Simulation summary

r2SCAN run on Ga3 Mn1 Y2 in P63/mmc, copper substitutional on manganese (CuMn), doped with 16.7% copper finished: near-Fermi-level density of states (DOS, window half-width ≈ 0.4 eV) = 0.553 states/eV per atom, spin polarisation near the Fermi level = 7.30 %, total spin moment per cell = 16.85 Bohr magnetons, largest local magnetic moment (spin contribution) = 3.854 Bohr magnetons
PBEsol run on ordered Ta0.25Nb0.75P in Cm (remark: doubtful: the average over energy may be far from the value at the Fermi level itself, and can even change the other way) finished: near-Fermi-level density of states (DOS, window half-width ≈ 0.4 eV) = 0.229 states/eV per atom
r2SCAN run on N3 Nb2 Ta1 in Imm2, tungsten substitutional on niobium (WNb) (site 2 of 2), site fraction 1/8 finished: near-Fermi-level density of states (DOS, window half-width ≈ 0.4 eV) = 0.100 states/eV per atom
PBEsol run on Ga3Al3P5Sb in P3m1, neutral Al-on-Ga antisite (site 2 of 3), 36-atom cell finished: near-Fermi-level density of states (DOS, window half-width ≈ 0.4 eV) = 0.088 states/eV per atom
mBEEF run on MgRhGa in P31m finished: near-Fermi-level density of states (DOS, window half-width ≈ 0.4 eV) = 0.368 states/eV per atom
TM run on Mo3 S6 Se2 Ta1 in P-6m2, neutral selenium vacancy (VSe), 48-atom supercell finished: near-Fermi-level density of states (DOS, window half-width ≈ 0.4 eV) = 0.184 states/eV per atom
PBEsol run on Ca3 Cu8 Ga3 in P-1, neutral copper on the calcium site (CuCa) (15-fold site), 28-atom supercell finished: near-Fermi-level density of states (DOS, window half-width ≈ 0.4 eV) = 0.392 states/eV per atom
SOGGA run on SnIn2GeP4 in Fmm2, neutral P vacancy (site 1 of 2), 32-atom cell finished: near-Fermi-level density of states (DOS, window half-width ≈ 0.4 eV) = 0.178 states/eV per atom
LDA run on Mo3 N5 Ta1 W1 in P3m1 finished: near-Fermi-level density of states (DOS, window half-width ≈ 0.4 eV) = 0.489 states/eV per atom
HSE06 run on Ru7 Si6 Zr4 in Im-3m, neutral ruthenium vacancy (VRu) (12-fold site), 34-atom supercell finished: near-Fermi-level density of states (DOS, window half-width ≈ 0.4 eV) = 0.351 states/eV per atom
LDA run on Cu4 Rh1 Ti1 in F-43m, neutral titanium on the rhodium site (TiRh), 24-atom supercell finished: near-Fermi-level density of states (DOS, window half-width ≈ 0.4 eV) = 0.810 states/eV per atom
r2SCAN run on Cu4 Mg1 Sc2 Y1 in R-3m finished: near-Fermi-level density of states (DOS, window half-width ≈ 0.4 eV) = 0.610 states/eV per atom
r2SCAN run on Au12 Ba1 in C2/m (remark: doubtful) finished: near-Fermi-level density of states (DOS, window half-width ≈ 0.4 eV) = 0.229 states/eV per atom
HSE06 run on Ga5 Mg2 in I4/mmm, neutral gallium vacancy (VGa) (9-fold site), 28-atom supercell finished: near-Fermi-level density of states (DOS, window half-width ≈ 0.4 eV) = 0.294 states/eV per atom
rVV10 run on Sc2Ge3Te6 in Cm, As substituting for Te (site 3 of 6), 1 in 18 (remark: doubtful: it relaxed to a cell whose proportions differ from the given one's by over 8%) finished: near-Fermi-level density of states (DOS, window half-width ≈ 0.4 eV) = 0.208 states/eV per atom
LDA run on full-Heusler Co2FeSi finished: near-Fermi-level density of states (DOS, window half-width ≈ 0.4 eV) = 1.232 states/eV per atom, spin polarisation near the Fermi level = -66.05 %, largest local magnetic moment (spin contribution) = 2.539 Bohr magnetons; vs lab value: ordered moment = 2.6 μB (L2_1 full Heusler, for Fe, 300 K, XMCD at L2)
MS1 run on Au1 Ca3 Ge2 In3 in P31m, neutral gold on the indium site (AuIn), 27-atom supercell finished: near-Fermi-level density of states (DOS, window half-width ≈ 0.4 eV) = 0.257 states/eV per atom
rVV10 run on TaW2MoSe8 in Cm, neutral Se-on-W antisite (site 2 of 2), 24-atom cell finished: near-Fermi-level density of states (DOS, window half-width ≈ 0.4 eV) = 0.263 states/eV per atom
PBEsol run on tetragonal SrCuO2, silicon substitutional on copper (SiCu), site fraction 1/8 finished: near-Fermi-level density of states (DOS, window half-width ≈ 0.4 eV) = 0.297 states/eV per atom
AM05 run on Co2 Si2 Zr1 in I4/mmm, silver substitutional on zirconium (AgZr), site fraction 1/5 finished: near-Fermi-level density of states (DOS, window half-width ≈ 0.4 eV) = 0.558 states/eV per atom
HSE06 run on Ni2 Sn2 Zn3 in P63/mmc, neutral zinc vacancy (VZn) (9-fold site), 42-atom supercell finished: near-Fermi-level density of states (DOS, window half-width ≈ 0.4 eV) = 0.236 states/eV per atom
mBEEF run on Al4 Sc1 W2 in I4/mmm, tin substitutional on aluminum (SnAl), site fraction 1/16 finished: near-Fermi-level density of states (DOS, window half-width ≈ 0.4 eV) = 0.456 states/eV per atom
LAK run on Pd3Tl2Se2 in R-3m, Te substituting for Se, 1 in 8 finished: near-Fermi-level density of states (DOS, window half-width ≈ 0.4 eV) = 0.500 states/eV per atom
PBEsol run on InAlAs2 in Amm2, neutral As vacancy (next to 3 Al, 1 As and 1 In), 48-atom cell finished: near-Fermi-level density of states (DOS, window half-width ≈ 0.4 eV) = 0.344 states/eV per atom